N [Immm, orthorhombic], at 4.5 GPa by r2SCANh -> theoretical electronic band gap 8.00 eV; vs experiment: N2 (Pa-3): optical gap 8.5 eV (film, 6 K, VUV absorption)
AuGaSe2 [P-4m2, tetragonal] by r2SCAN0 -> theoretical electronic band gap 0.79 eV
SiSe2 [Ibam], -0.75% uniaxial strain along [100] by DFT-LDA -> theoretical electronic band gap 2.04 eV; vs experiment: unstrained SiSe2 (phase not stated): band gap 2.4 eV
Br2ClTi [Amm2, orthorhombic], on the lattice of ZrBr2Cl by HSE06+D3 -> theoretical electronic band gap 1.84 eV
AuCu [Pm-3m, cubic], on the lattice of PdCu by GW (G0W0 from PBEsol) -> theoretical electronic band gap 0.00 eV
Lu2ScNbO7 [Cmcm] by HSE06 hybrid DFT -> theoretical electronic band gap 4.26 eV
Pb3S5Zn2 [I-4m2, tetragonal] by MS-PBEl -> theoretical electronic band gap 0.72 eV
Cd3ZnS4 [R-3m] by HSE06 hybrid DFT -> theoretical electronic band gap 1.09 eV
Cu2Nb5 [I4/mmm, tetragonal] by WC -> theoretical electronic band gap 0.00 eV
CaF6S [C2/m, monoclinic] by HSE06 hybrid DFT -> theoretical electronic band gap 5.35 eV
Ti3MoCo2 [P-3m1] by MS-PBEl -> theoretical electronic band gap 0.00 eV
tetragonal NiO6Sr2W, -1% uniaxial strain along [001] by r2SCAN meta-GGA -> theoretical electronic band gap 2.19 eV; vs experiment: unstrained NiO6Sr2W (I4/m): band gap 3.3 eV (powder, UV-vis diffuse reflectance)
ordered CdS0.5Se0.25Te0.25 [C2, monoclinic] by HSE06 hybrid DFT -> theoretical electronic band gap 1.63 eV
Cs2H2Te [C2/c], +2% biaxial strain in the (010) plane by DD-r2SCANH -> theoretical electronic band gap 4.64 eV
MgBe3SeTe3 [Amm2] by GAM -> theoretical electronic band gap 1.54 eV
B4Ni2Ta [Immm, orthorhombic] by DFT (PBEsol) -> theoretical electronic band gap 0.00 eV
Y2Pt3PdAl2 [P3m1], -1.5% uniaxial strain along [0001] by DFT-LDA -> theoretical electronic band gap 0.00 eV
In3Ti4V [I4/mmm, tetragonal], +3% uniaxial strain along [100] by HSE06 hybrid DFT -> theoretical electronic band gap 0.00 eV
PdTaF6 [C2/m] by DFT-LDA -> theoretical electronic band gap 0.00 eV
VTe [Cmcm], +2.4% uniaxial strain along [100], other dimensions held by HSE06 hybrid DFT -> theoretical electronic band gap 0.36 eV
ordered Cd0.75Hg0.25S [Amm2, orthorhombic] by v2-sregTM -> theoretical electronic band gap 0.94 eV
ZnN6 [C2] by AM05 -> theoretical electronic band gap 3.74 eV
Ca2GeS4 [P21/m, monoclinic], +2.4% uniaxial strain along [001], other dimensions held by HSE06 hybrid DFT -> theoretical electronic band gap 3.28 eV
AuMn3Nb2 [P63/mmc, hexagonal] by HISS (remark: doubtful: it relaxed to a cell whose proportions differ from the given one's by over 8%) -> theoretical electronic band gap 0.00 eV
ZrCo2Sb2 [P-3m1], at 6 GPa by HSE06 hybrid DFT -> theoretical electronic band gap 0.00 eV
BSe [R3m, rhombohedral] by LAK -> theoretical electronic band gap 2.31 eV
La4Cu4As3P [Imm2], at 1.5 GPa by AM05 -> theoretical electronic band gap 0.00 eV
AlGaIn5P7 [R3m, rhombohedral] by DFT (PBEsol) -> theoretical electronic band gap 0.61 eV
FeMnO3 [P21/m, monoclinic], at 8 GPa by MGGAC (remark: doubtful: the gap is so narrow that the bands may be crossed or inverted) -> theoretical electronic band gap 0.11 eV
Ti3AlC2 [P63/mmc], -3% biaxial strain in the (11-20) plane, other dimensions held by HSE06 hybrid DFT -> theoretical electronic band gap 0.00 eV; vs experiment: unstrained Ti3AlC2 (MAX phase, P63/mmc): band gap 0 eV (a metal, no gap)
ordered LiGaSe1.5Te0.5 [C2, monoclinic] by vdW-DF3-opt2 -> theoretical electronic band gap 1.90 eV
ordered TiPdCuGa0.5Al0.25In0.25 [I-42m, tetragonal] by SOGGA11 -> theoretical electronic band gap 0.00 eV